First-principles data

Calculations on orthorhombic AgCNS (No. 58) (-0.75% biaxial strain in the (001) plane) with PBEsol (remark: without LO-TO splitting) yield a top zone-centre optical mode of 2143 cm^-1. In experiments on unstrained AgCNS (C2/c), the highest zone-centre phonon is 2150 cm⁻¹ (powder, Raman). Calculations on orthorhombic Hf₂CrN₃ (No. 71) (+0.75% biaxial strain in the (001) plane) with r2SCAN+rVV10 yield a calculated E_g of 0.0 eV. With RPA@PBEsol, we obtain for tetragonal CrMn₂Pt (No. 123) (remark: doubtful: it includes the strain energy of another functional's geometry) a formation energy of -0.2 eV/atom. With PBEsol, we obtain for Zn2SSe (P3m1) (+0.5% biaxial strain in the (0001) plane) a lowest ω_opt(Γ) (< 0 if imaginary) of 60.88 cm^-1, a mean κ_lat (T = 300 K) of 16.34 W m-1 K-1, a lattice thermal conductivity κ_⊥ (normal to c) at 300 K of 16.70 W m-1 K-1, a c-axis κ_lat at 300 K of 15.62 W m-1 K-1 and an orientation-averaged phonon thermal conductivity at 300 K for isotopically pure material of 17.12 W m-1 K-1. With LDA, we obtain for chalcopyrite copper indium disulfide (remark: doubtful: the gap is so narrow that the bands may be crossed or inverted) a calculated lowest direct band-gap energy E_dir of 0.052 eV. When it is measured, the band gap is 1.43 eV (chalcopyrite). With PBEsol, we obtain for rhombohedral Ba₄SSe₃ (No. 166) (on the lattice of Pb4SSe3) a lowest ω_opt(Γ) (< 0 if imaginary) of 73.58 cm^-1. Calculations on cubic Zr₂MoAu (No. 225) (+3% biaxial strain in the (001) plane, other dimensions held) with PBEsol (remark: without LO-TO splitting) yield a top zone-centre optical mode of 183 cm^-1. Calculations on monoclinic CoGe₂I₆ (No. 12) with rVV10 yield a V/N of 35 Å^3/atom.